Computed values

[optB88-vdW] NaCl-type YbP: volume = 22.1 Å³/atom; vs observed: volume = 21.39 Å³/atom (diffraction)
[r2SCAN+D3] half-Heusler MnIrSn (remark: in its own antiferromagnetic order): net magnetic moment = 0.00 μB/atom
[r2SCAN+D4] rock-salt KBr (space group Fm-3m): bulk modulus = 17 GPa; vs observed: bulk modulus = 14.8 GPa
[r²SCAN] zinc-blende CdTe (space group No. 216): elastic constant C33 = 51.8 GPa, elastic constant C44 = 20.3 GPa, elastic constant C66 = 20.3 GPa; vs observed: C44 = 20.18 GPa (zinc blende, 298 K)
[BEEF-vdW] tetragonal perovskite BaTiO3: formation energy = -3.15 eV/atom; vs observed: formation enthalpy = -1659.8 kJ/mol (298 K)
[HSEsol] orthorhombic Ag1 Cs2 S4 V1 (space group No. 70): computed least direct gap = 2.63 eV
[rev-vdW-DF2] monazite-type PbCrO4: bulk modulus = 49 GPa; vs observed: bulk modulus = 57 GPa (powder, 295 K, X-ray diffraction in a diamond cell)
[PBE0] spinel ZnGa2O4 (space group No. 227) (remark: the highest polar mode's): TO phonon at Γ = 557 cm⁻¹
[PBE+U] hexagonal Ba1 O11 V6 (space group No. 194): spin moment of V = 1.52 μB
[LDA] GdAlO3 perovskite (space group No. 62): electronic permittivity = 4.58
[CAM-B3LYP] AlVTe2O8 (space group P21/c), on the r2SCAN+rVV10 structure: computed least direct gap = 6.97 eV; vs observed: band gap = 2.9 eV (UV-vis diffuse reflectance)
[r2SCAN+rVV10, corrected for spin-orbit coupling] cubic Hf3N4: formation energy = -1.88 eV/atom
[r²SCAN] ZnSb2O6 (space group P42/mnm): volume = 11.4 Å³/atom; vs observed: volume = 11.19 Å³/atom (diffraction)
[PBE0] corundum-type Mg4Ta2O9 (remark: the highest of several in any direction): LO phonon at Γ = 820 cm⁻¹
[revPBE] B2 YIr (space group Pm-3m): formation energy = -0.78 eV/atom; vs observed: formation enthalpy = -132 kJ/mol, or -0.683 eV/atom (powder, direct synthesis calorimetry at 1473 K)
[AM05] rock-salt RbCl (space group Fm-3m): longitudinal speed of sound = 2.96 km/s, transverse speed of sound = 1.68 km/s, Debye temperature = 164 K; vs observed: longitudinal speed of sound = 3.08 km/s (at 298 K), transverse speed of sound = 1.65 km/s (298 K), Debye temperature = 169 K (rocksalt, from elastic constants, zero-temperature value from experimental elastic constants)
[OFR2] cubic NiS2: formation energy = -0.36 eV/atom; vs observed: formation enthalpy = -34 kcal/mol, or -0.491 eV/atom (298 K)
[MS2] orthorhombic Cr2 Mg1 O4 (space group No. 63): isotropic shear modulus = 104 GPa, isotropic Young's modulus = 267 GPa, isotropic Poisson's ratio = 0.281, elastic constant C11 = 389 GPa, elastic constant C12 = 125 GPa, elastic constant C13 = 77.4 GPa
[r2SCAN+D3] tetragonal Ba1 Nd2 O5 Zn1 (space group No. 140): formation energy = -3.09 eV/atom
[r2SCAN+rVV10] rhombohedral Cr2 O8 Sr3 (space group No. 166): volume = 13.6 Å³/atom; vs observed: volume = 13.89 Å³/atom (diffraction)
[optB86b-vdW] orthorhombic Cl2 Cr1 (space group No. 58): volume = 21.9 Å³/atom; vs observed: volume = 22.88 Å³/atom (diffraction)
[revPBE+D3] L12 Cu3Au (space group No. 221): longitudinal speed of sound = 4.55 km/s, transverse speed of sound = 2.26 km/s, Debye temperature = 321 K; vs observed: Debye temperature = 285 K (calorimetric, low-temperature limit)
[optB88-vdW] kosmochlor (NaCrSi2O6): formation energy = -2.68 eV/atom
[PBE0] alpha-CuGaO2: lattice constant a = 2.980 Å, lattice constant c = 17.128 Å; vs observed: a = 2.977, c = 17.171 Å (delafossite)
[r²SCAN] Cs2SnI6 double perovskite: cohesive energy = 2.43 eV per atom
[PBE0] Ce2O3 (space group P-3m1) (remark: in its own antiferromagnetic order): net magnetic moment = 0.00 μB/atom
[r²SCAN] rhombohedral Sb (space group R-3m): volume = 31.6 Å³/atom; vs observed: volume = 30.14 Å³/atom (diffraction)
[optB88-vdW] nichromite (NiCr2O4): spin moment of Ni = 1.25 μB, spin moment of Cr = 2.29 μB; vs observed: NiCr2O4 (Fddd): ordered moment = 1.83 μB (for Ni, 2 K, neutron powder diffraction), ordered moment = 1.49 μB (for Cr, 2 K, neutron powder diffraction)
[HSEsol] rhombohedral BiFeO3: lattice constant a = 5.526 Å, lattice constant c = 13.739 Å; vs observed: a = 5.571, c = 13.872 Å (R3c, ceramic, 298 K, XRD Rietveld refinement)
[r2SCAN0] K2Mo2O7 (space group P-1): computed least direct gap = 6.09 eV
[HSE06+D3] trigonal Mg3Sb2: formation energy = -0.48 eV/atom; vs observed: formation enthalpy = -68.1 kcal/mol
[PBEsol-1/2] monoclinic Ba1 S2 Sn1 (space group No. 14), cell and ions relaxed in r2SCAN+rVV10: computed band gap = 2.65 eV; vs observed: band gap = 2.4 eV (monoclinic)